formula; symmetry; theory; result; experiment
Nd3S2Br5; #62; r2SCAN+rVV10 shifted to the HSE06 gap; "refractive index in the long-wavelength limit 2.21; electronic dielectric constant 4.90; refractive index n (λ = 589 nm) 2.30; Δn(λ → ∞) 0.064; optical birefringence at 589 nm 0.076; V-number 19"; -
BiInSe3; #62; r2SCAN+rVV10 shifted to the HSE06 gap; "refractive index in the long-wavelength limit 3.32; electronic dielectric constant 11.0; refractive index n (λ = 589 nm) 4.24; Δn(λ → ∞) 0.194; optical birefringence at 589 nm 0.214; optical absorption edge at 1 μm⁻¹ (direct transitions only) 1.98 eV"; -
Na4Y3BiS8; #166; r2SCAN shifted to the HSE06 gap; "refractive index in the long-wavelength limit 2.35; electronic dielectric constant 5.51; refractive index n (λ = 589 nm) 2.48; Δn(λ → ∞) 0.144; optical birefringence at 589 nm 0.183; V-number 13"; -
Ba2CrSnO6; I4/mmm; r2SCAN+U shifted to the HSE06 gap; "refractive index in the long-wavelength limit 2.20; electronic dielectric constant 4.83; refractive index n (λ = 589 nm) 2.32; optical absorption edge at 1 μm⁻¹ (direct transitions only) 2.66 eV; computed absorption onset relative to the band gap 0.52 eV; optical absorption edge at 10 μm⁻¹ (direct transitions only) 2.98 eV"; -
epsilon-iron(III) oxyhydroxide; #31; r2SCAN+U shifted to the HSE06 gap; "refractive index in the long-wavelength limit 2.15; electronic dielectric constant 4.60; refractive index n (λ = 589 nm) 2.25; Δn(λ → ∞) 0.081; optical birefringence at 589 nm 0.106; V-number 14"; FeO(OH) (goethite, Pnma): refractive index = 2.4 (at 589 nm), size of the birefringence = 0.14 (at 589 nm)
SbB3O6; C2; r2SCAN shifted to the HSE06 gap; "refractive index in the long-wavelength limit 1.79; electronic dielectric constant 3.19; refractive index n (λ = 589 nm) 1.81; Δn(λ → ∞) 0.154; optical birefringence at 589 nm 0.166; V-number 41"; -
ordered Hf0.5Ti0.5RhBi; #6; r2SCAN shifted to the HSE06 gap; "refractive index in the long-wavelength limit 4.24; electronic dielectric constant 18.0; refractive index n (λ = 589 nm) 5.82; Δn(λ → ∞) 0.013; optical birefringence at 589 nm 0.091; optical absorption edge at 1 μm⁻¹ (direct transitions only) 1.33 eV"; -
BaPr2NiO5; #71; r2SCAN+U shifted to the HSE06 gap; "refractive index in the long-wavelength limit 2.06; electronic dielectric constant 4.24; refractive index n (λ = 589 nm) 2.11; Δn(λ → ∞) 0.045; optical birefringence at 589 nm 0.049; V-number 31"; -
BiRuF6; R-3; r2SCAN shifted to the HSE06 gap; "refractive index in the long-wavelength limit 1.72; electronic dielectric constant 2.96; refractive index n (λ = 589 nm) 1.75; Δn(λ → ∞) 0.021; optical birefringence at 589 nm 0.025; optical absorption edge at 1 μm⁻¹ (direct transitions only) 3.11 eV"; -
Ba2CaMnV2F14; C2/c; r2SCAN+U shifted to the HSE06 gap; "refractive index in the long-wavelength limit 1.54; electronic dielectric constant 2.36; refractive index n (λ = 589 nm) 1.55; Δn(λ → ∞) 0.016; optical birefringence at 589 nm 0.017; V-number 69"; -
molybdenum(IV) telluride; #187; r2SCAN+rVV10 shifted to the HSE06 gap; "refractive index in the long-wavelength limit 3.84; electronic dielectric constant 14.8; refractive index n (λ = 589 nm) 4.74; Δn(λ → ∞) 0.829; optical birefringence at 589 nm 0.887; optical absorption edge at 1 μm⁻¹ (direct transitions only) 1.44 eV"; "MoTe2 (2H, P63/mmc): refractive index = 4.84 (at 1550 nm, in the basal plane, spectroscopic ellipsometry), electronic permittivity = 20.3 (in the basal plane, infrared reflectivity); MoTe2 (P63/mmc): size of the birefringence = 1.54 (roughly, negative, for light of 1,550 nm, by spectroscopic ellipsometry, on exfoliated multilayer flakes)"
CaAl2SiO6; C2/c; r2SCAN shifted to the HSE06 gap; "refractive index in the long-wavelength limit 1.57; electronic dielectric constant 2.46; refractive index n (λ = 589 nm) 1.58; Δn(λ → ∞) 0.034; optical birefringence at 589 nm 0.035; V-number 66"; refractive index = 1.71 (clinopyroxene, at 589 nm, least principal value)
VBr2Cl; Cmcm; r2SCAN+U+rVV10 shifted to the HSE06 gap; "refractive index in the long-wavelength limit 2.04; electronic dielectric constant 4.15; refractive index n (λ = 589 nm) 2.13; Δn(λ → ∞) 0.191; optical birefringence at 589 nm 0.226; optical absorption edge at 1 μm⁻¹ (direct transitions only) 2.84 eV"; -
Zn2NiAsO6; #15; r2SCAN+U shifted to the HSE06 gap; "refractive index in the long-wavelength limit 2.15; electronic dielectric constant 4.61; refractive index n (λ = 589 nm) 2.29; Δn(λ → ∞) 0.314; optical birefringence at 589 nm 0.431; optical absorption edge at 1 μm⁻¹ (direct transitions only) 2.73 eV"; -
C12H26S2; P-1; r2SCAN+rVV10 shifted to the HSE06 gap; "refractive index in the long-wavelength limit 1.67; electronic dielectric constant 2.79; refractive index n (λ = 589 nm) 1.69; Δn(λ → ∞) 0.052; optical birefringence at 589 nm 0.055; V-number 53"; -
RbTlMnSe2; #12; r2SCAN+rVV10 shifted to the HSE06 gap; "refractive index in the long-wavelength limit 2.34; electronic dielectric constant 5.45; refractive index n (λ = 589 nm) 2.53; Δn(λ → ∞) 0.121; optical birefringence at 589 nm 0.203; optical absorption edge at 1 μm⁻¹ (direct transitions only) 2.61 eV"; -
CsLiAg2Cl4; I-42m; r2SCAN+rVV10 shifted to the HSE06 gap; "refractive index in the long-wavelength limit 1.79; electronic dielectric constant 3.19; refractive index n (λ = 589 nm) 1.82; Δn(λ → ∞) 0.100; optical birefringence at 589 nm 0.114; V-number 31"; -
UTiO5; #15; r2SCAN shifted to the HSE06 gap; "refractive index in the long-wavelength limit 2.32; electronic dielectric constant 5.38; refractive index n (λ = 589 nm) 2.43; Δn(λ → ∞) 0.072; optical birefringence at 589 nm 0.132; V-number 15"; -
Tl2PbSiTe4; #121; r2SCAN shifted to the HSE06 gap+SOC; "refractive index in the long-wavelength limit 3.64; electronic dielectric constant 13.3; refractive index n (λ = 589 nm) 4.21; Δn(λ → ∞) 0.398; optical birefringence at 589 nm 0.674; optical absorption edge at 1 μm⁻¹ (direct transitions only) 0.88 eV"; -
Sr6ZnNb2O12; #12; r2SCAN shifted to the HSE06 gap; "refractive index in the long-wavelength limit 1.98; electronic dielectric constant 3.91; refractive index n (λ = 589 nm) 2.02; Δn(λ → ∞) 0.014; optical birefringence at 589 nm 0.016; V-number 31"; -
RbAcS2; #166; r2SCAN+rVV10 shifted to the HSE06 gap; "refractive index in the long-wavelength limit 2.05; electronic dielectric constant 4.22; refractive index n (λ = 589 nm) 2.13; Δn(λ → ∞) 0.086; optical birefringence at 589 nm 0.103; V-number 18"; -
BaSr3Bi2O; #107; r2SCAN shifted to the HSE06 gap+SOC; "refractive index in the long-wavelength limit 2.96; electronic dielectric constant 8.75; refractive index n (λ = 589 nm) 3.40; Δn(λ → ∞) 0.156; optical birefringence at 589 nm 0.395; optical absorption edge at 1 μm⁻¹ (direct transitions only) 0.81 eV"; -
potassium metasilicate; #64; r2SCAN shifted to the HSE06 gap; "refractive index in the long-wavelength limit 1.56; electronic dielectric constant 2.44; refractive index n (λ = 589 nm) 1.58; Δn(λ → ∞) 0.009; optical birefringence at 589 nm 0.010; V-number 68"; K2SiO3 (phase not stated): refractive index = 1.521 (at 589 nm, middle principal value, 298 K)
CdMnCl4; #166; r2SCAN+U+rVV10 shifted to the HSE06 gap; "refractive index in the long-wavelength limit 1.83; electronic dielectric constant 3.35; refractive index n (λ = 589 nm) 1.86; Δn(λ → ∞) 0.040; optical birefringence at 589 nm 0.043; V-number 39"; -
AgRhF7; #62; r2SCAN shifted to the HSE06 gap; "refractive index in the long-wavelength limit 2.09; electronic dielectric constant 4.38; refractive index n (λ = 589 nm) 2.84; Δn(λ → ∞) 0.484; optical birefringence at 589 nm 1.007; optical absorption edge at 1 μm⁻¹ (direct transitions only) 1.96 eV"; -
Hg2ZnTe3; #9; r2SCAN+rVV10 shifted to the HSE06 gap; "refractive index in the long-wavelength limit 3.26; electronic dielectric constant 10.6; refractive index n (λ = 589 nm) 3.68; Δn(λ → ∞) 0.035; optical birefringence at 589 nm 0.103; optical absorption edge at 1 μm⁻¹ (direct transitions only) 0.71 eV"; -
KAgCoCl6; C2; r2SCAN+U+rVV10 shifted to the HSE06 gap; "refractive index in the long-wavelength limit 2.18; electronic dielectric constant 4.74; refractive index n (λ = 589 nm) 2.91; Δn(λ → ∞) 0.215; optical birefringence at 589 nm 0.922; optical absorption edge at 1 μm⁻¹ (direct transitions only) 1.56 eV"; -
Mg2(OH)3Cl; #62; r2SCAN shifted to the HSE06 gap; "refractive index in the long-wavelength limit 1.58; electronic dielectric constant 2.48; refractive index n (λ = 589 nm) 1.59; Δn(λ → ∞) 0.009; optical birefringence at 589 nm 0.010; V-number 64"; -
Ba2InMoO6; #166; r2SCAN+U shifted to the HSE06 gap; "refractive index in the long-wavelength limit 2.19; electronic dielectric constant 4.79; refractive index n (λ = 589 nm) 2.13; Δn(λ → ∞) 0.064; optical birefringence at 589 nm 0.224; optical absorption edge at 1 μm⁻¹ (direct transitions only) 1.60 eV"; -
C16H22N2O20P4Zn3; #2; r2SCAN+rVV10 shifted to the HSE06 gap; "refractive index in the long-wavelength limit 1.68; electronic dielectric constant 2.81; refractive index n (λ = 589 nm) 1.70; Δn(λ → ∞) 0.199; optical birefringence at 589 nm 0.220; V-number 38"; -
Sr2FeNpO6; #14; r2SCAN+U shifted to the HSE06 gap; "refractive index in the long-wavelength limit 2.21; electronic dielectric constant 4.87; refractive index n (λ = 589 nm) 2.41; Δn(λ → ∞) 0.066; optical birefringence at 589 nm 0.180; optical absorption edge at 1 μm⁻¹ (direct transitions only) 2.29 eV"; -
KLaS2; R-3m; r2SCAN+rVV10 shifted to the HSE06 gap; "refractive index in the long-wavelength limit 2.13; electronic dielectric constant 4.55; refractive index n (λ = 589 nm) 2.23; Δn(λ → ∞) 0.116; optical birefringence at 589 nm 0.141; V-number 15"; -